Simulation summary

2H-gallium monoarsenide / DFT (PBE) / theoretical bandgap 0.39 eV; vs measured: GaAs (phase not stated): band gap = 1.4 eV (direct, absorption edge)
indium aluminum antimonide InAlSb2 (R3m, rhombohedral), under 1.5 GPa / DFT (PBEsol) / theoretical bandgap 0.32 eV
Sn4S2SeTe (Pmm2), on the lattice of Pb4S2SeTe / rev-vdW-DF2 (remark: doubtful: the gap is so narrow that the bands may be crossed or inverted) / theoretical bandgap 0.12 eV
WMo3S8 (Pmm2), on the lattice of WMo3Se8 / HSE06@PBE / theoretical bandgap 0.97 eV
PbGeSiO6 (P2, monoclinic) / hybrid DFT (HSE06) / theoretical bandgap 3.04 eV
2H-ScCuO2 (P63/mmc), +1.6% biaxial strain in the (0001) plane / hybrid DFT (HSE06) (remark: doubtful: the step to a band edge, which was taken from another method's bands, may not hold here) / theoretical bandgap 3.79 eV; vs measured: unstrained ScCuO2 (phase not stated): optical gap = 3.3 eV
ZnCd3S2Se2 (Cmm2, orthorhombic) / DFT (r2SCAN) / theoretical bandgap 1.36 eV
tetragonal thallium monosulfide (I4/mcm, tetragonal), under 4 GPa / HSEsol / theoretical bandgap 0.61 eV; vs measured: TlS (I4/mcm) at ambient pressure: band gap = 0.9 eV
intermetallic Hf3Zr3AlPb (R-3, rhombohedral) / LAK / theoretical bandgap 0.00 eV
BaSnTi2O6 (P4/mmm) / DFT (r2SCAN) / theoretical bandgap 1.67 eV
mercury(I) molybdate (I4/mmm, tetragonal) / PW91 / theoretical bandgap 0.00 eV
InGa4N5 (I-4m2) / DFT (r2SCAN) / theoretical bandgap 1.35 eV; vs measured: InGa4N5 (alloy, P63mc): band gap = 2.58 eV (film, 51 nm, band-edge photoluminescence peak)
TeSe5 (C2, monoclinic), biaxial ε∥ = +1%, (010) plane / DFT (PBEsol) / theoretical bandgap 0.21 eV
SnSi6C7 (R3m, rhombohedral) / PBEsol+D3 / theoretical bandgap 0.37 eV
intermetallic TaMoCo4 (F-43m, cubic) / LDA (VWN) / theoretical bandgap 0.00 eV
Ga2SeS, sheet / r²SCAN+rVV10 / theoretical bandgap 2.66 eV